Calculated properties

| Formula | Symmetry | Case | Theory | Remark | Result | experimental value |
|---|---|---|---|---|---|---|
| monoclinic LuNbP2I2 | Pm | (100) in-plane biaxial strain of +4.5%, no out-of-plane cell relaxation | PBE+D3(BJ) | doubtful | hole mass (harmonic mean over directions) 2.014 m_e | - |
| trigonal Mg2CdZn3O6 | P3m1 | (0001) in-plane biaxial strain of +3%, no out-of-plane cell relaxation | PBE | - | hole mass (harmonic mean over directions) 0.752 m_e; energy relative to the unstrained cell 17.03 meV/atom; mean in-plane stress, positive in tension 6.806 GPa | - |
| rhombohedral ScBiAl2O6 | R3 | +1.6% [0001] uniaxial strain | GW (G₀W₀@PBEsol) | doubtful: the step to a band edge, which was taken from another method's bands, may not hold here | calculated smallest direct gap 4.564 eV | - |
| orthorhombic Al3PAs2 | Imm2 | - | BLYP | - | volume 23.3 Å³/atom | - |
| rhombohedral Ag2TaNbO6 | R3 | under 6 GPa pressure | PBE | - | hole mass (harmonic mean over directions) 1.735 m_e | - |
| HfPtSi | Pnma | - | PET-MAD-S 1.6 (machine-learned potential) | - | volume 16.0 Å³/atom | volume 15.91 Å³/atom (diffraction) |
| MnFe2Co8Ni | Cmm2 | -3.6% biaxial strain in the (001) plane, other dimensions held | PBE | - | magnetic moment 1.64 μB/atom | - |
| Fe4CdB4Pb | Cmmm | - | r2SCAN | - | magnetic moment 0.68 μB/atom | - |
| AuBi2 | Fm-3m | on the lattice of AuIn2 | PBE | - | mean distance to the nearest neighbour 2.898 Å; mean distance from the Bi site to its 4 nearest neighbours 2.898 Å | - |
| orthorhombic InGa2As3 | Imm2 | +0.5% (010) biaxial strain | HSEsol | - | calculated band gap 0.78 eV | - |
| tetragonal Ca6PAsCl6 | P4/mmm | - | PET-OMAD-S (machine-learned potential) | - | shear modulus (Hill average) 28.55 GPa; Young's modulus (Hill average) 70.24 GPa; elastic constant C11 102.2 GPa; elastic constant C12 14.07 GPa; elastic constant C13 13.94 GPa; elastic constant C33 102.1 GPa | - |
| La2YLuO6 | P3m1 | -0.75% biaxial strain in the (0001) plane | PBEsol | - | lattice constant a 3.727 Å; lattice constant c 11.87 Å; density 7.420 g/cm³; mean distance to the nearest neighbour 2.278 Å; shortest distance from Lu to its first shell of neighbours 2.128 Å; longest distance from Lu to its first shell of neighbours 2.186 Å | - |
| rhombohedral PtPd4 | R-3m | +2% [0001] uniaxial strain | PW91 | - | density of states within about 0.2 eV of the Fermi level 1.968 states/eV per atom | - |
| trigonal InGaP2 | P3m1 | -1.2% (0001) biaxial strain | GFN1-xTB (tight binding) | without LO-TO splitting | highest zone-center phonon 348 cm-1 | unstrained InGaP2 (alloy, F-43m): highest zone-centre phonon 372 cm⁻¹ (infrared transmission) |
| Rb2TiF6 | P-3m1 | - | PBE | - | volume 17.3 Å³/atom | - |
| tetragonal strontium titanate | - | - | rigid-ion Morse (force field) | doubtful | volume 12.1 Å³/atom | volume 11.84 Å³/atom (diffraction) |
| PdRuSi | Amm2 | - | PBEsol | - | density of states within about 0.2 eV of the Fermi level 0.570 states/eV per atom | - |
| tetragonal LaCuZr2O6 | P4/mmm | - | PBE | - | formation energy -2.73 eV/atom | - |
| Cd2SeTe | R3m | at 3 GPa | PET-OMAD-S (machine-learned potential) | - | volume 29.4 Å³/atom | - |
| hexagonal tungsten carbide | P63mc | +2% (0001) biaxial strain | PBEsol | - | density of states within about 0.2 eV of the Fermi level 0.414 states/eV per atom; energy relative to the unstrained cell 4.954 meV/atom; mean in-plane stress, positive in tension 3.360 GPa | - |
| rhombohedral Cs3RbLi2In2Br12 | R3m | - | r2SCAN | - | density 4.251 g/cm³; mean distance to the nearest neighbour 2.925 Å; lattice constant a 7.704 Å; lattice constant c 38.45 Å; mean distance from the Br site to its 2 nearest neighbours 2.717 Å | - |
| hexagonal InAlO3 | P63/mmc | -0.75% (0001) biaxial strain | r2SCAN | - | lattice constant a 3.229 Å; lattice constant c 11.96 Å; density 5.837 g/cm³; mean distance to the nearest neighbour 1.933 Å; shortest distance from O to its first shell of neighbours 1.864 Å; longest distance from O to its first shell of neighbours 1.884 Å | - |
| tetragonal Zr2SnTiO8 | I-42m | - | PBE | - | calculated smallest direct gap 2.161 eV | - |
| orthorhombic TaNbO5 | Pmn21 | +1.6% (001) biaxial strain | PBE | - | longest distance from Ta to its first shell of neighbours 2.178 Å; strain normal to the (001) plane -1.301 % | - |
| tetragonal Li2BC2 | I4/mmm | - | PBE | - | volume 9.8 Å³/atom | - |
| orthorhombic In5Ga3N8 | Cmm2 | - | PET-MAD-S 1.6 (machine-learned potential) | - | bulk modulus 155 GPa | - |
| monoclinic SnSi2O6 | C2 | - | rigid-ion Morse (force field) | - | volume 14.8 Å³/atom | - |
| trigonal In2AlP3 | P3m1 | - | PBE | - | volume 24.4 Å³/atom | - |
| monoclinic InGa5N6 | Cm | +2% [100] uniaxial strain | GFN1-xTB (tight binding) | - | energy relative to the unstrained cell 2.044 meV/atom; uniaxial stress, positive in tension 2.420 GPa | - |
| trigonal HgBe3S3Se | P3m1 | - | MACE-MPA-0 (machine-learned potential) | - | volume 18.0 Å³/atom | - |
| orthorhombic lanthanum dititanate | Cmc21 | - | WC | - | electron effective mass 1.38 m_e | - |
| Cd6SSe3Te2 | P3m1 | - | PBEsol | - | formation energy -0.48 eV/atom | - |